DFT results

Task: estimate the rVV10+SOC result for HfV2S4Se2 (space group P-3m1) (on the lattice of TiV2S4Se2).
Answer: density of states within about 0.2 eV of the Fermi level 0.369 states/eV per atom, largest spin moment on one atom 0.936 μB and largest orbital moment on one atom, in size 0.008 μB

Q: What does DFT-r2SCAN give for HfTiPd2W2 (space group Imm2) (+0.75% uniaxial strain along [010])?
A: The lattice constant a is 5.043 Å, the lattice constant b is 5.244 Å, the lattice constant c is 7.752 Å, the density is 13.07 g/cm³, the mean distance to the nearest neighbour is 2.688 Å and the shortest distance from Hf to its first shell of neighbours is 3.016 Å.

Task: estimate the PET-OMAD-S (machine-learned potential) result for LaTaNbIr2 (space group I-4m2).
Answer: formation energy -0.49 eV per atom

Q: What does PBEsol+DMFT give for CuPdP (space group F-43m)?
A: The largest lasting moment of a d shell in the paramagnet is 0.029 μB, the largest instantaneous moment of a d shell is 0.780 μB and the mass enhancement of the quasiparticles is 1.022.

Q: What does MACE-MPA-0 (machine-learned potential) give for PbHgSn2Se4 (space group Pmmm)?
A: The formation energy is -0.38 eV per atom.

Q: What does r²SCAN+rVV10 give for ZnGeS2 (space group P3m1)?
A: The hole mass (harmonic mean over directions) is 0.752 m_e.

Q: What does HSE12s give for HfCuAg (space group I4mm)?
A: The density of states within about 0.2 eV of the Fermi level is 0.369 states/eV per atom and the mean Fermi velocity is 2.439 10⁵ m/s.

Task: estimate the DFT-PBEsol result for Y2GeS (space group I-42d) (on the lattice of In2GeS) (remark: doubtful: the gap is so narrow that the bands may be crossed or inverted).
Answer: calculated smallest direct gap 0.207 eV

When unstrained SnS (Pnma) is measured, the volume is 24.54 Å³/atom (diffraction).
Q: What does DFT-r2SCAN give for α-SnS (space group Pnma) (-3% biaxial strain in the (001) plane)?
A: The volume is 25.2 Å³ per atom.

Task: estimate the DFT-PBEsol result for Ga4NP3 (space group P-4m2).
Answer: formation energy -0.31 eV per atom

Q: What does DFT-PBEsol give for GaAl3Sb4 (space group P-43m)?
A: The calculated band gap is 0.44 eV.

Task: estimate the DFT-r2SCAN result for Ta2VFe3 (space group R-3m) (remark: doubtful).
Answer: formation energy -0.11 eV per atom

Task: estimate the DFT-PBEsol result for YGaF6 (space group Fm-3m).
Answer: bulk modulus 95 GPa

Q: What does optB88-vdW give for Hg3SbAs2P3 (space group Cm) (remark: doubtful: it includes the strain energy of another functional's geometry)?
A: The energy of mixing from HgAsP and HgSbP in the R3m structure is 1.742 meV/atom.

Task: estimate the DFT (LDA) result for CmNi2 (space group Fd-3m) (remark: not the ground state).
Answer: density of states within about 0.2 eV of the Fermi level 0.460 states/eV per atom, spin polarisation near the Fermi level -23.99 % and largest spin moment on one atom 6.457 μB

Q: What does DFT-r2SCAN give for Ge9Si (space group I-4)?
A: The lattice constant a is 8.930 Å, the lattice constant c is 5.648 Å, the density is 5.027 g/cm³, the mean distance to the nearest neighbour is 2.430 Å and the mean distance from Ge to its 4 nearest neighbours is 2.450 Å.

Q: What does r²SCAN+rVV10 give for NiCu3 (space group Pm-3m)?
A: The density of states within about 0.2 eV of the Fermi level is 0.533 states/eV per atom and the mean Fermi velocity is 4.829 10⁵ m/s.

Task: estimate the optB88-vdW result for Co4Pt (space group I4/m).
Answer: density of states within about 0.4 eV of the Fermi level 1.225 states/eV per atom, spin polarisation near the Fermi level -57.70 % and largest spin moment on one atom 1.661 μB

Q: What does DFT-r2SCAN give for Zn5Se3STe (space group Cm) (+2% biaxial strain in the (001) plane)?
A: The longest distance from S to its first shell of neighbours is 2.405 Å and the strain normal to the (001) plane is -2.195 %.

Task: estimate the DFT-r2SCAN result for NbMo2 (space group Cmmm).
Answer: density of states within about 0.2 eV of the Fermi level 0.497 states/eV per atom, Drude plasma energy (mean over directions) 7.707 eV and resistivity times mean free path, ρλ (mean over directions) 7.451 10⁻¹⁶ Ω m²

Task: estimate the PET-MAD-S 1.6 (machine-learned potential) result for Cd5HgS6 (space group P3m1).
Answer: formation energy -0.73 eV per atom

Q: What does rVV10 give for PdSiSO2 (space group Pmma) (at 4 GPa)?
A: The density of states within about 0.2 eV of the Fermi level is 0.097 states/eV per atom.

Experimentally, unstrained SiO2 (P42/mnm) has an optical gap of 8.75 eV (single crystal, 290 K, optical absorption threshold).
Task: estimate the PBEsol+D3 result for beta-cristobalite SiO2 (space group I-42d) (+1% uniaxial strain along [100]).
Answer: calculated smallest direct gap 5.794 eV

Q: What does PBEsol+D3(BJ) give for Ba2CaAl (space group P4mm)?
A: The density of states within about 0.2 eV of the Fermi level is 1.165 states/eV per atom and the mean Fermi velocity is 2.957 10⁵ m/s.